Simulation summary

PBEsol gives arsenopyrite-type FeAsTe (-3% uniaxial strain along [010]) a calculated smallest direct gap of 0.781 eV.
r2SCANh predicts that Au3TaSe2Te2 (Cmm2) has a calculated smallest direct gap of 1.998 eV.
r2SCAN gives LaSb2O4I (P4/mmm) a calculated smallest direct gap of 1.424 eV.
RS-DDH predicts that CsRbZn2P2 (P-3m1) has a calculated smallest direct gap of 1.367 eV.
PBEsol+D3 predicts that Ga4BAs5 (I-4m2) has a calculated smallest direct gap of 0.552 eV.
HSE06 gives Ba2SrS3 (P-3m1) a calculated smallest direct gap of 3.435 eV.
HSE06 gives RbNbO3 (R3m) (on the lattice of KNbO3) a calculated smallest direct gap of 4.160 eV.
r2SCAN gives Ag2SiTeO6 (R3) a calculated smallest direct gap of 1.253 eV.
r2SCAN+rVV10 gives zinc-blende BP (F-43m) a calculated smallest direct gap of 3.645 eV. In experiments on BP (F-43m), the smallest direct gap is 4.25 eV (film, photo- and electroreflectance).
r2SCAN+D3(BJ) predicts that SeOF2 (P21/m) (at 2 GPa) has a calculated smallest direct gap of 4.318 eV.
PBEsol predicts that ordered In0.4Al0.6As0.8Sb0.2 (R3m) has a calculated smallest direct gap of 0.318 eV.
HSE06 gives ZrWO4 (Pc) (remark: doubtful) a calculated smallest direct gap of 0.460 eV.
r2SCAN0 predicts that Ag2B2SeTe3 (C2) (+1.5% biaxial strain in the (001) plane) has a calculated smallest direct gap of 2.662 eV.
HSE06 gives ordered Cd0.2Zn0.8Se0.4Te0.6 (R3m) (+2% uniaxial strain along [1-100], other dimensions held) a calculated smallest direct gap of 1.061 eV, a strain energy per atom of 2.771 meV/atom and a tension-positive uniaxial stress of 1.569 GPa.
PBEsol predicts that wurtzite ZnS (P63mc) (+0.75% shear strain between [0001] and [1-100]) has a calculated smallest direct gap of 2.152 eV. Experiment gives unstrained ZnS (2H, P63mc) a band gap of 3.91 eV (2 K, gap at Gamma).
SCAN predicts that TlInSeCl6 (I-4) has a calculated smallest direct gap of 2.653 eV.
HSE06 gives ordered Al0.6Ga0.4Sb0.4As0.6 (Cm) (+1% biaxial strain in the (001) plane, other dimensions held) a calculated smallest direct gap of 1.645 eV, a strain energy per atom of 2.437 meV/atom and a direction-averaged in-plane stress σip (positive for tension) of 1.514 GPa.
HSE06 predicts that GaAl2As2Sb (I-4m2) has a calculated smallest direct gap of 1.706 eV.
LDA predicts that Ba4PbO5 (I4) has a calculated smallest direct gap of 2.534 eV.
RS-DDH gives TiSi2C3 (P3m1) a calculated smallest direct gap of 1.811 eV.
r2SCAN gives ordered Mg0.5Cd0.25Zn0.25S (Amm2) a calculated smallest direct gap of 2.776 eV.
HSE06 predicts that Cs3Bi2Br9 perovskite (-1.5% biaxial strain in the (0001) plane) has a calculated smallest direct gap of 3.345 eV, a strain energy per atom of 0.999 meV/atom and a direction-averaged in-plane stress σip (positive for tension) of -0.272 GPa. In the lab, Cs3Bi2Br9 (P-3m1) shows a band gap of 2.56 eV (undoped).
EV93 gives MgAg2SiTe4 (I-4) a calculated smallest direct gap of 1.298 eV.
HISS gives CsLiMgO2 (C2/m) a calculated smallest direct gap of 6.088 eV.